CaYLi2Pb2 in P-3m1 by PET-OMat-S (machine-learned potential) -> Hill shear modulus 27.63 GPa, isotropic Young's modulus in the Voigt–Reuss–Hill (VRH) scheme 65.88 GPa, C11 83.02 GPa, C12 15.51 GPa, C13 18.53 GPa, C33 54.66 GPa
Cu7PtAu in Imm2, (100) biaxial strain, ε = +2.4% by SCAN+rVV10 -> computed bandgap 0.0 eV
ScIn6GaN8 in P3m1 by r²SCAN -> lattice constant a 3.503 Å, c lattice constant 22.54 Å, ρ_calc 6.346 g/cm^3, mean distance to the closest neighbouring atom 2.109 Å
nickel disilicide (NiSi2) in Fm-3m by PET-OMat-S (machine-learned potential) -> cell volume per atom 13 Å³ per atom; vs experiment: volume = 13.17 Å³/atom (diffraction)